{"compound": "Mg2Y2Cu", "space_group": "C2/c, no. 15", "system": "neutral Mg-site vacancy (VMg), 30-atom cell, μi = μi(pure element)", "method": "SG4", "remark": "doubtful: it includes the strain energy of another functional's geometry", "formation energy E_f [eV]": 1.48}
{"compound": "TaPtS2Se2", "space_group": "P3m1, no. 156", "system": "Nb-for-Ta substitution (NbTa), sublattice concentration 1/4", "method": "MACE-MPA-0 (machine-learned potential)", "remark": "doubtful: it includes the strain energy of another functional's geometry", "ΔE_sub [eV]": -0.03}
{"compound": "Ti10Ge3Si3", "space_group": "Amm2, no. 38", "method": "DFT-LDA", "average DOS within approximately ±0.4 eV of the Fermi level [states/eV per atom]": 0.741}
{"compound": "AcSCl", "space_group": "F-43m, no. 216", "method": "GGA-PBEsol", "mean atomic volume [Å³/atom]": 28.1}
{"compound": "Pd2CuIn", "space_group": "I4/mmm, no. 139", "system": "neutral Cu on the In site (CuIn), 32-atom cell, μi = μi(pure element)", "method": "r2SCAN+SOC", "remark": "doubtful: it includes the strain energy of another functional's geometry", "formation energy E_f [eV]": 1.24}
{"compound": "MnRuNiGa", "space_group": "F-43m, no. 216", "system": "(110) facet, t_film = 8.3 Å", "method": "PBEsol+DMFT", "largest screened d-shell local moment in the paramagnetic phase [μ_B]": 3.832, "maximum equal-time d-shell moment [μ_B]": 3.949}
{"compound": "Ti2NbSi6", "space_group": "C222, no. 21", "system": "neutral Si-site vacancy (VSi) (14-fold site), 36-atom cell, μi = μi(pure element)", "method": "GGA-PBEsol", "formation energy E_f [eV]": 3.23}
{"compound": "Hf2V2C3N", "space_group": "Pmmm, no. 47", "method": "vdW-DF-cx", "average DOS within approximately ±0.4 eV of the Fermi level [states/eV per atom]": 0.541}
{"compound": "chalcopyrite CdSiAs2", "space_group": "I-42d", "method": "DFT-LDA", "mean atomic volume [Å³/atom]": 23.4}
{"compound": "monoclinic Pb2CoTeO6", "space_group": "C2/m, no. 12", "method": "r2SCAN+rVV10", "largest atomic spin magnetic moment [μ_B]": 2.629, "lab value": "Pb2CoTeO6 (monoclinic ordered double perovskite, P21/c): ordered moment = 2.43 μB (for Co, 5 K, neutron powder diffraction)"}
{"compound": "Ni3AuC", "space_group": "Pm-3m, no. 221", "system": "Ga-for-Au substitution (GaAu), sublattice concentration 1/8", "method": "optB86b-vdW", "remark": "doubtful", "total spin moment ms of the cell [μ_B]": 0.002}
{"compound": "TiCuB", "space_group": "Cmcm, no. 63", "system": "(001) facet, t_film = 4.5 Å", "method": "r²SCAN", "average DOS within approximately ±0.2 eV of the Fermi level [states/eV per atom]": 0.512}
{"compound": "MgRh4In3", "space_group": "I4/mmm, no. 139", "method": "SevenNet-0 (machine-learned potential)", "formation enthalpy [eV per atom]": -0.52}
{"compound": "VNbO4", "space_group": "Pmma, no. 51", "system": "neutral O-site vacancy (v_{O}) (next to 2 Nb and 1 V), supercell of 24 atoms", "method": "mBEEF", "average DOS within approximately ±0.4 eV of the Fermi level [states/eV per atom]": 0.357, "spin polarization near EF [%]": 51.79, "total spin moment ms of the cell [μ_B]": 6.026, "largest atomic spin magnetic moment [μ_B]": 1.642}
{"compound": "Cs2Li4AsSb", "space_group": "Pmm2, no. 25", "system": "Pb-for-Li substitution (PbLi) (next to 1 As, 3 Li and 2 Sb), sublattice concentration 1/16", "method": "r2SCAN+rVV10", "remark": "doubtful", "total spin moment ms of the cell [μ_B]": 0.500, "largest atomic spin magnetic moment [μ_B]": 0.084}
{"compound": "ScPd9Ag2", "space_group": "P4/mmm, no. 123", "system": "neutral Ag on the Pd site (AgPd) (site 1 of 4), 24-atom cell, μi = μi(pure element)", "method": "GGA-PBEsol", "formation energy E_f [eV]": 0.51}
{"compound": "Ta2AuAl", "space_group": "P4/mmm, no. 123", "system": "(110) facet, t_film = 8.1 Å", "method": "MACE-MPA-0 (machine-learned potential)", "specific surface energy [J m⁻²]": 1.95}
{"compound": "Ca2Pd6Si", "space_group": "R-3m, no. 166", "system": "(0001) facet, t_film = 15.1 Å", "method": "GGA-PBEsol", "average nearest-neighbor distance [Å]": 2.440, "height difference between the highest and lowest nuclei in the film [Å]": 12.82, "minimum interatomic distance [Å]": 2.269}
{"compound": "KRbGeI4", "space_group": "Cmcm, no. 63", "method": "HSE", "formation enthalpy [eV per atom]": -1.11}
{"compound": "CaLa2P", "space_group": "R-3m", "system": "(11-20) surface, 8.0 Å film", "method": "vdW-DF-C09", "E_vac − EF [eV]": 1.90}
{"compound": "ScTi7Mo2Al6", "space_group": "C2, no. 5", "method": "r²SCAN", "remark": "doubtful: it includes the strain energy of another functional's geometry", "formation enthalpy [eV per atom]": -0.39}
{"compound": "GeSiN2O", "space_group": "Cc, no. 9", "system": "(010) facet, t_film = 5.6 Å", "method": "HSE", "calculated Eg [eV]": 3.51}
{"compound": "CaNi2Pd2Ga6", "space_group": "Amm2", "method": "GGA-PBEsol", "formation enthalpy [eV per atom]": -0.53}
{"compound": "Hf2PdGe2", "space_group": "P4/mbm, no. 127", "system": "(100) facet, t_film = 9.8 Å", "method": "optB88-vdW", "E_vac − EF [eV]": 3.80}
{"compound": "Rh3InPbS2", "space_group": "R-3m, no. 166", "system": "neutral S-site vacancy (VS), supercell of 28 atoms", "method": "AM05", "average DOS within approximately ±0.4 eV of the Fermi level [states/eV per atom]": 0.430}
{"compound": "CaCu2O3", "space_group": "Pmmn, no. 59", "system": "(100) facet, t_film = 6.1 Å", "method": "SG4", "remark": "doubtful: it includes the strain energy of another functional's geometry", "specific surface energy [J m⁻²]": 0.80}
{"compound": "Hf3SnSe8", "space_group": "P2/m, no. 10", "system": "isolated sheet, thickness of 2 layers", "method": "HISS", "ionization potential [eV]": 6.62}
{"compound": "Pb4CdTe5", "space_group": "C2/m, no. 12", "system": "(100) facet, t_film = 7.7 Å", "method": "GGA-PBEsol", "ionization potential [eV]": 4.60}
{"compound": "PtCu3", "space_group": "P63/mmc", "system": "(0001) surface, 6.3 Å film", "method": "r²SCAN", "specific surface energy [J m⁻²]": 1.59}
{"compound": "HoSI", "space_group": "Pmmn, no. 59", "method": "optPBE-vdW", "mean atomic volume [Å³/atom]": 35.0}
{"compound": "Sc6RuGe2", "space_group": "P-62m", "system": "(10-10) surface, 18.7 Å film", "method": "HSE", "calculated Eg [eV]": 0.00}
{"compound": "IrPd7", "space_group": "Fm-3m, no. 225", "system": "neutral Ir-site vacancy (VIr), 32-atom host supercell, Ir-rich regime", "method": "r2SCAN+SOC", "formation energy E_f [eV]": 1.05}